First-principles data

formula & space group & theory & result & lab value \\
\hline
BaAl$_4$ & I4/mmm, #139 & r2SCAN & atomic volume 23.6 A^3/atom & - \\
Y$_2$MgGa$_2$ & P4/mbm, #127 & r2SCAN & mass per unit volume 4.86 g/cm³; cohesive energy per atom 3.76 eV atom⁻¹; electronic density of states at the Fermi level N(E$_F$) 0.58 per eV per atom & - \\
TiMnCoPd & F-43m, #216 & r2SCAN & mass per unit volume 7.87 g/cm³; formation energy ΔE$_{cp}$ relative to the most competing phases 108 meV atom⁻¹; cohesive energy per atom 4.55 eV atom⁻¹; electronic density of states at the Fermi level N(E$_F$) 0.68 per eV per atom & - \\
ThNF & R-3m & HSE06 & total magnetic moment per atom 0.00 Bohr magnetons per atom & - \\
CaNbAsSe & P6$_3$mc, #186 & a calculation of effective masses (r2SCAN on HSE06's structure, without spin-orbit coupling) & mean hole effective mass m$_h$* 0.35 m_0; electron effective mass for density of states calculations 4.56 m_0; electron effective mass in the lightest direction 0.54 m_0; m*$_e$ along the heaviest axis 1.40 m_0; vertical energy gap from the conduction band edge to the next band up 0.59 eV; valence-band DOS effective mass 0.33 m_0 & - \\
tetragonal InTe & I4/mcm, #140 & HSE06 & theoretical direct gap E$_g$^dir 0.38 eV & band gap 0.4 eV (tetragonal TlSe-type, 77 K, scanning tunnelling spectroscopy) \\
ScMoB3 & Cmcm & PBEsol & mass per unit volume 5.90 g/cm³; electronic density of states at the Fermi level N(E$_F$) 0.18 per eV per atom & - \\
K2MgRuH6 & Fm-3m & rev-vdW-DF2 & mass per unit volume 3.07 g/cm³; formation energy ΔE$_{cp}$ relative to the most competing phases 130 meV atom⁻¹ & - \\